compound	symmetry	theory	remark	bulk modulus [GPa]	measured
ordered AlP$_{0.5}$As$_{0.25}$Sb$_{0.25}$	R3m, #160	DFT (PBE)	-	67	-
YSc2InN4	Cmme	PET-OMAD-S (machine-learned potential)	-	180	-
alpha-Sn	Fd$\bar{3}$m, #227	PET-MAD-S 1.6 (machine-learned potential)	-	38	bulk modulus 43 GPa (diamond cubic (alpha))
CSi7	P-43m	DFT (PBEsol)	-	110	-
WTiS$_{2}$Se$_{2}$	P$\bar{6}$m2, #187	GFN1-xTB (tight binding)	-	53	-
Pd$_{2}$CoNi	P3m1, #156	EAM (force field)	-	167	-
fluorite-type CoSi$_{2}$	Fm$\bar{3}$m, #225	PET-OMat-S (machine-learned potential)	-	178	CoSi2 (Fm-3m): bulk modulus 158 GPa (298 K, 660 Å film on Si(100), from fitted C11 and C12, Brillouin scattering)
Sn$_{2}$GeC	P3m1, #156	PET-OMAD-S (machine-learned potential)	-	73	-
zinc-blende CdS	F-43m	PBE+D3(BJ)	-	58	CdS (wurtzite, P63mc): bulk modulus 62.7 GPa
zinc-blende NbN	-	DFT (PBE)	-	227	NbN (hexagonal epsilon, P63/mmc): bulk modulus 373 GPa (ceramic, 300 K, ultrasonic measurements)
PbSi4C5	R3m	DFT (PBE)	-	177	-
ordered Ta$_{0.25}$Nb$_{0.75}$WMo	Cm, #8	SevenNet-0 (machine-learned potential)	-	236	-
ordered Mg$_{0.5}$Zn$_{0.5}$S$_{0.5}$Se$_{0.5}$	R3m, #160	PET-OMAD-S (machine-learned potential)	-	75	-
InSbAl$_{2}$As$_{4}$	Pm, #6	PET-MAD-S 1.6 (machine-learned potential)	-	50	-
chalcopyrite CdSnAs$_{2}$	-	DFT (PBEsol)	-	55	-
Au	Fm-3m	DFT (r2SCAN)	-	154	bulk modulus 172 GPa (298 K, adiabatic, polycrystalline average)
Ta$_{2}$Nb$_{2}$CN$_{3}$	P4/mmm, #123	PET-OMat-S (machine-learned potential)	-	297	-
AgVTe$_{2}$	R$\bar{3}$m, #166	PET-OMat-S (machine-learned potential)	not the ground state	50	-
PbNbO3	Pm-3m	MACE-MPA-0 (machine-learned potential)	-	176	-
ordered Sc$_{0.5}$Al$_{0.5}$N	P4/mmm, #123	DFT (PBEsol)	-	227	-
SmLa	R-3m	SevenNet-0 (machine-learned potential)	-	30	-
Ba$_{3}$HfZr$_{2}$O$_{9}$	P4/mmm, #123	SevenNet-0+D3(BJ) (machine-learned potential)	-	162	-
PbGe2S3	P-3m1	DFT (PBE)	-	59	-
Hg$_{2}$PbP$_{2}$	P$\bar{4}$m2, #115	DFT (PBE)	-	56	-